First-principles data

When In2AlP3 (space group Imm2) is calculated with PBEsol, the a-axis lattice constant is 4.057 Å, the cell parameter along the b axis is 12.16 Å, the c is 5.733 Å, the crystallographic density Dx is 4.104 g/cm³ and the average distance from each atom to its closest neighbor is 2.424 Å.

We ran PBE0 on rhombohedral ordered CdS₀.₆Se₀.₄ (space group R3m, rhombohedral) ((0001) plane strained biaxially by +2%, remaining dimensions unchanged) and found that its calculated band gap Eg is 2.23 eV.

We ran LDA on VReS2Te2 (space group P-6m2) and found that its formation energy from the elements is -0.46 eV atom⁻¹.

We ran PET-OMAD-S (machine-learned potential) on tetragonal Li₆SiWSe₈ (space group P-42m, tetragonal) and found that its volume is 29.3 Å³/atom.

When cubic arsenic (As) (space group Pm-3m, cubic) is calculated with SevenNet-0 (machine-learned potential), the volume is 20.3 Å³/atom. Measurements on As (R-3m) find a volume of 21.52 Å³/atom (299 K, diffraction).

When hexagonal dihafnium sulfide (Hf₂S) (space group P6₃/mmc, hexagonal) (at 4 gigapascals) is calculated with PBE, the volume is 18.9 Å³/atom.

When monoclinic cesium yttrium nickel arsenide (CsYNi₄As₄) (space group C2/m, monoclinic) is calculated with MACE-MPA-0 (machine-learned potential), the G_Hill is 21.86 GPa, the VRH Young's modulus is 56.24 GPa, the Poisson's ratio (Voigt–Reuss–Hill average) is 0.286, the longitudinal sound velocity vl (polycrystalline) is 3.499 km s⁻¹, the transverse wave speed cT in a polycrystalline solid is 1.915 km s⁻¹ and the Debye temperature from elastic wave velocities is 230.2 K.

We ran PBE on hexagonal cadmium sulphide (CdS) (space group P6₃mc, hexagonal) (at 4.5 gigapascals) and found that its conduction-band effective mass is 0.13 m_0. In the lab, CdS (phase not stated) at ambient pressure shows an electron mass of 0.2 m_e (isotropic).